[DFT-PBEsol] monoclinic GeMoO4 in C2/m, No. 12: volume = 10.1 Å³ per atom
[r2SCAN, from the Fermi surface] β-PdZn in P4/mmm, No. 123: mean plasma frequency = 7.45 eV
[r2SCAN+rVV10] monoclinic BiNiO3 (bismuth nickelate) in P2_1/c, No. 14, (010) surface plane: surface energy = 1.20 J/m²
[DFT-HSE06] monoclinic Tl2CeCu2Se4 in C2/m, No. 12: formation energy = -0.86 eV per atom
[perturbation theory (r2SCAN)] ilmenite cadmium metastannate: electronic permittivity, as AMSET was given it = 4.3
[DFT-r2SCAN] orthorhombic Li2Ni5Si in Pbam, No. 55: volume = 10.4 Å³ per atom
[r2SCAN, from the optical spectrum] cubic CuMn2Te4 in Fd-3m, No. 227: plasma energy of the free electrons = 3.16 eV
[DFT-HSE06] monoclinic KYP4O12 (potassium yttrium polyphosphate) in C2/c, No. 15: calculated band gap = 7.62 eV
[DFT-HSE06] TlSe-type thallium indium diselenide: calculated least direct gap = 1.10 eV, calculated band gap with spin-orbit coupling = 0.89 eV; vs experiment: smallest direct gap 1.36 eV (TlSe type, single crystal, forbidden direct transition, extrapolated to zero pressure, optical absorption), band gap 1.18 eV (300 K, optical absorption edge)
[DFT-HSE06] CaTi4O9 in P4/n: calculated band gap = 4.20 eV
[DFT-r2SCAN] Hf4C3Sb in P63/mmc: density = 12.20 g/cm³, energy above competing phases = 6 meV/atom, cohesive energy = 7.32 eV/atom, states at Fermi level = 0.22 per eV per atom
[DFT-HSE06] orthorhombic Gd4O4Se3 in Amm2, No. 38: calculated band gap = 2.06 eV; vs experiment: Gd4O4Se3 (C2/m): band gap 1.46 eV (powder, diffuse reflectance)
[r2SCAN+U] olivine MgNiSiO4: density = 4.07 g/cm³, energy above competing phases = 29 meV/atom
[DFT-r2SCAN] trigonal Sc2Rh3In in P-3m1, No. 164, (11-20) surface plane: surface energy = 1.67 J/m²
[r2SCAN+rVV10] orthorhombic SbAsS3 in Pnma, No. 62, (102) surface plane: surface energy = 0.26 J/m²
[r2SCAN, intrinsic part, bands filled at 300 K] hexagonal OsB2 (osmium diboride) in P6_3/mmc, No. 194: spin Hall conductivity in r2SCAN with the spin along its own flow = 159 ħ/e S/cm, spin Hall conductivity in r2SCAN = -195 ħ/e S/cm
[DFT-r2SCAN] ZrGe2O6 in P42/mnm: calculated least direct gap = 3.24 eV
[DFT-r2SCAN] tetragonal TaMn3Pd12 in P4/mmm, No. 123: shear modulus = 71 GPa, Young's modulus = 187 GPa
[DFT-r2SCAN] orthorhombic Ca3PdSi3 in Cmcm, No. 63: density = 3.44 g/cm³, energy above competing phases = 43 meV/atom, cohesive energy = 4.14 eV/atom, states at Fermi level = 0.29 per eV per atom
[r2SCAN+rVV10] tetragonal La4Bi2O in I4/mmm, No. 139: shear modulus = 30 GPa, Young's modulus = 78 GPa
[DFT-r2SCAN] hexagonal LuCo3Be2 in P6/mmm, No. 191, (20-21) surface plane: surface energy = 2.33 J/m²
[r2SCAN+rVV10, averaged at 300 K] monoclinic CsHgI3 in C2/m, No. 12: mean hole mass = 1.12 mₑ
[DFT-HSE06] rhombohedral LaAlO3 in R-3c: magnetic moment = 0.00 μB per atom
[DFT-r2SCAN] tetragonal ordered CuGa0.5Al0.5S2 in I-4, No. 82: lattice thermal conductivity in its best direction at 300 K by the Boltzmann equation in r2SCAN = 8.35 W/(m K)
[DFT-r2SCAN] tetragonal Re7Ni9 in I4/mmm, No. 139: bulk modulus = 295 GPa
[DFT-r2SCAN] monoclinic Cs2Mo3O10 in C2/c, No. 15: density = 4.05 g/cm³, energy above competing phases = -8 meV/atom, cohesive energy = 5.33 eV/atom
[Boltzmann equation in the hybrid HSE06] barium tetragermanate-type BaSi4O9 in P321, No. 150: share of the lattice thermal conductivity that is tunnelling between modes at 300 K by the Boltzmann equation in HSE06 = 11.04 %, ratio of the lattice thermal conductivity in HSE06 at 300 K in the best direction to that in the worst = 3.44, lattice thermal conductivity in HSE06 at 300 K in the worst direction = 3.31 W/(m K), mean width of the phonons, as a share of their frequency, in HSE06 at 300 K = 0.8 %
[DFT-HSE06] orthorhombic Ba2ThSe4 in Pbam, No. 55: calculated least direct gap = 2.83 eV
[r2SCANh] tetragonal BeZnGe2As4 in I-4, No. 82: magnetic moment = 0.00 μB per atom
[Kwant, on bands from HSE06 with spin-orbit coupling] K2PbO2 in P-1 (remark: or more): tunnelling resistance at zero bias = 5 log₁₀ of Ω cm²
[r2SCAN+rVV10] rhombohedral Ag3SbTe3 in R3c, No. 161: density = 6.90 g/cm³, energy above competing phases = 52 meV/atom, cohesive energy = 2.88 eV/atom
[DFT-r2SCAN] orthorhombic SrMnS2 in Pnma, No. 62: depth of absorption at 30.4 nm by TDDFT = 48.0 nm, depth of absorption at 58.4 nm by TDDFT = 16.7 nm, reflectance at 30.4 nm by TDDFT = 0.51 %, reflectance at 58.4 nm by TDDFT = 3 %